- Cd$_{2}$SiO$_{4}$ (space group Fddd, No. 70): BEEF-vdW bulk modulus 106 GPa [observed: bulk modulus 119.2 GPa (single crystal, 298 K, single-crystal X-ray diffraction in a diamond-anvil cell to 9.51 GPa)]
- CrOCl (space group Pmmn): PBE0 bulk modulus 27 GPa [observed: bulk modulus 29 GPa (orthorhombic FeOCl-type layered ambient phase, single crystal, single-crystal x-ray diffraction in diamond anvil cell)]
- CaI2 (space group P-3m1): r2SCAN+rVV10 volume per atom 40.2 Å3/atom
- Tl3TaS4 (space group I-43m), on the r2SCAN+rVV10 structure: HSE theoretical direct gap E$_{g}$^dir 3.27 eV [observed: band gap 2.7 eV (optical absorption edge)]
- orthorhombic RhLaO$_{3}$: HSEsol ΔE$_{f}$ -2.39 eV atom⁻¹
- PbF$_{2}$ (space group Fm$\bar{3}$m, No. 225): PBE+D3 longitudinal sound speed c$_{l}$ 3.62 km/s, S-wave velocity V$_{S}$ 1.73 km/s, Debye temp. 222 K [observed: longitudinal speed of sound 3.431 km/s (fluorite, single crystal, 300 K, Hill average of single-crystal constants, ultrasonic pulse), transverse speed of sound 1.7 km/s (fluorite, single crystal, 298 K, Hill average of single-crystal constants, resonance), Debye temperature 218 K (β)]
- β-Ag2Te (space group P21/c): HSE ΔE$_{f}$ -0.16 eV atom⁻¹ [observed: formation enthalpy -0.124 eV/atom (298.15 K)]
- LuNi2B2C (space group I4/mmm): HSEsol ΔE$_{f}$ -0.52 eV atom⁻¹
- alpha-MoO3 (space group Pnma): LAK lattice constant a 14.116 angstrom, lattice constant b 3.671 angstrom, unit cell dimension c 4.006 angstrom [observed: a = 3.958, b = 13.864, c = 3.698 Å (orthorhombic layered alpha, powder XRD, on the paper's own axes)]
- ZnMn2O4 (space group I41/amd): optB88-vdW theoretical direct gap E$_{g}$^dir 0.93 eV [observed: band gap 1.7 eV (spinel, p-type)]
- alpha-Al$_{2}$O$_{3}$: vdW-DF2 ΔE$_{f}$ -3.35 eV atom⁻¹ [observed: formation enthalpy -399.09 kcal/mol (corundum (α), 298 K)]
- chalcopyrite CdGeAs2 (space group I-42d), on the r2SCAN+rVV10 structure: G₀W₀@r2SCAN theoretical E$_{gap}$ 0.43 eV [observed: band gap 0.57 eV]
- NaCl-type SmS, valence configuration includes 4f: HSEsol lattice constant a 5.898 angstrom [observed: a = 5.967 Å (rock salt (NaCl type), black phase, 300 K, x-ray diffraction)]
- Heusler SnMnCo$_{2}$: r2SCAN+D4 volume per atom 13.1 Å3/atom [observed: volume 13.57 Å³/atom (diffraction)]
- Ta$_{2}$K$_{3}$AsS$_{11}$ (space group Cc, No. 9): revTPSS volume per atom 25.7 Å3/atom [observed: volume 24.22 Å³/atom (100 K, diffraction)]
- AgZr$_{2}$ (space group I4/mmm, No. 139): B3LYP lattice constant a 3.301 angstrom, unit cell dimension c 12.177 angstrom [observed: a = 3.246, c = 12.004 Å (diffraction)]
- AlZr$_{3}$ (space group Pm$\bar{3}$m, No. 221): r²SCAN C$_{33}$ 153 GPa, C$_{44}$ 79.1 GPa, C$_{66}$ 79.1 GPa
- anosovite-type Ta$_{3}$N$_{5}$: PBE0 (remark: the highest polar mode's) zone-center transverse-optic mode frequency ω$_{TO}$ 870 cm⁻¹
- Gd$_{2}$Ba$_{3}$P$_{4}$S$_{16}$ (space group Pbcn, No. 60): LDA lattice constant a 18.651 angstrom, lattice constant b 10.063 angstrom, unit cell dimension c 12.379 angstrom [observed: a = 19.127, b = 10.28, c = 12.648 Å (293 K, diffraction, on the paper's own axes)]
- InTlP$_{2}$Se$_{6}$ (space group P$\bar{1}$, No. 2): r2SCAN+D4 theoretical E$_{gap}$ 1.80 eV
- half-Heusler FeNbSb: r2SCAN+D4 theoretical direct gap E$_{g}$^dir 1.41 eV
- rhombohedral AlPrO$_{3}$: revPBE bulk modulus 174 GPa
- 6H-B phase of NiBa$_{3}$Sb$_{2}$O$_{9}$: r2SCAN+D4 volume per atom 13.8 Å3/atom [observed: volume 14.15 Å³/atom (diffraction)]
- monoclinic AlCl3 (space group C2/m, No. 12): LDA lattice constant a 5.845 angstrom, lattice constant b 10.117 angstrom, unit cell dimension c 5.988 angstrom, beta 108.41 deg [observed: a = 5.914, b = 10.234, c = 6.148 Å (diffraction structure refinement, on the paper's own axes)]
- monoclinic WZnO$_{4}$: LAK volume per atom 11.2 Å3/atom [observed: volume 11.07 Å³/atom (293 K, diffraction)]
- CrP$_{4}$ (space group C2/c, No. 15): HSEsol theoretical E$_{gap}$ 0.83 eV
- Pb$_{4}$V$_{2}$O$_{21}$Se$_{6}$ (space group Fdd2, No. 43): rVV10 lattice constant a 12.400 angstrom, lattice constant b 24.989 angstrom, unit cell dimension c 13.058 angstrom [observed: a = 12.215, b = 25.029, c = 13.015 Å (296 K, diffraction, on the paper's own axes)]
- MgO (space group Fm-3m): GGA-PBE (remark: without LO-TO splitting) highest-frequency Γ mode without LO–TO splitting 365 cm⁻¹ [observed: highest zone-centre phonon 396.5 cm⁻¹ (rocksalt, single crystal, 295 K, infrared reflectance)]
- SnF$_{4}$ (space group I4/mmm, No. 139): MS2 lattice constant a 4.118 angstrom, unit cell dimension c 8.060 angstrom [observed: a = 4.048, c = 7.93 Å (SnF4 type)]
- B1 ScN: PBE0 volume per atom 11.3 Å3/atom [observed: volume 10.94 Å³/atom (diffraction)]
- AgAlTe2 (space group I-42d): revPBE+D3 lattice constant a 6.310 angstrom, unit cell dimension c 11.866 angstrom [observed: a = 6.309, c = 11.85 Å (chalcopyrite, 298 K)]
- orthorhombic Sb2Se3 (space group Pnma): r2SCAN+D3 ω$_{max}$(Γ) with LO-TO splitting 232 cm⁻¹